Calculated properties

At the r²SCAN+U level, trigonal Mo2NiPbO8 (No. 164) shows an electrons per atom (filled shells, Mo 4d) of 3.4, a band centre from the valence band top (filled shells, Mo 4d) of -3.85 eV, an electrons per atom (filled shells, O 2p) of 4.8 and a band centre from the valence band top (filled shells, O 2p) of -2.32 eV.
According to r²SCAN, rhombohedral Zn15Ni2La2 (No. 166) has an energy of formation of -0.28 eV per atom.
At the HSE06 level, orthorhombic InCuSeS (No. 24) shows a calculated least direct gap of 0.98 eV, a calculated band gap with spin-orbit coupling of 0.94 eV and a calculated least direct gap with spin-orbit coupling of 0.94 eV. Measurements on InCuSeS (alloy, I-42d) find a band gap of 1.2 eV.
At the r²SCAN level, tetragonal BiPtPd2 (No. 123) shows a mean Bader charge (Pd) of -0.14 e, a mean Bader charge (Pt) of -0.53 e and a mean Bader charge (Bi) of 0.80 e.
At the r²SCAN level, orthorhombic ZnK2Si4O10 (No. 19) shows an electron density of states mass of 0.50 m_e, an effective density of conduction states at 300 K of 9e+18 per cm³, a distance to the next conduction band of 0.67 eV, a hole mass of 21 m_e, a hole density of states mass of 17 m_e and an effective density of valence states at 300 K of 1.7e+21 per cm³.
At the r²SCAN level, cubic ZrInBa2O6 (No. 225) shows an electrons per atom (filled shells, Zr 4d) of 1.9, a band centre from the Fermi level (filled shells, Zr 4d) of -2.54 eV, an electrons per atom (filled shells, O 2p) of 5.1 and a band centre from the Fermi level (filled shells, O 2p) of -1.50 eV.
At the r²SCAN level, ZrCuAgZn (F-43m) shows a volume of 15.9 Å³ per atom.
According to r²SCAN, cubic GaGd3O (No. 221) has a states at the Fermi level of 0.41 per eV per atom.
According to r²SCAN, tetragonal Al4Ga3MgSr2 (No. 115) has a nearest neighbours (Ga–Al) of 2.56 Å, a nearest neighbours (Mg–Al) of 2.72 Å and a nearest neighbours (Sr–Ga) of 3.36 Å.
At the r²SCAN level, orthorhombic Ti2GeSi3 (No. 20) shows a permittivity at 633 nm (ε1) of 7.1 and a permittivity at 633 nm (ε2) of 21.
According to r²SCAN+rVV10, rhombohedral C12H24B2F8GdNa5O21 (No. 155) has an electrons per atom (filled shells, B 2p) of 0.8, a band centre from the valence band top (filled shells, B 2p) of -6.31 eV, an electrons per atom (filled shells, C 2p) of 2.3, a band centre from the valence band top (filled shells, C 2p) of -5.25 eV, an electrons per atom (filled shells, O 2p) of 4.8 and a band centre from the valence band top (filled shells, O 2p) of -2.98 eV.
According to r²SCAN, monoclinic Zr3O3N2 (No. 8) has an electron density of states mass of 1.8 m_e, an effective density of conduction states at 300 K of 5.9e+19 per cm³, a distance to the next conduction band of 0.21 eV, a hole mass of 1.7 m_e, a hole density of states mass of 6.6 m_e and an effective density of valence states at 300 K of 4.3e+20 per cm³.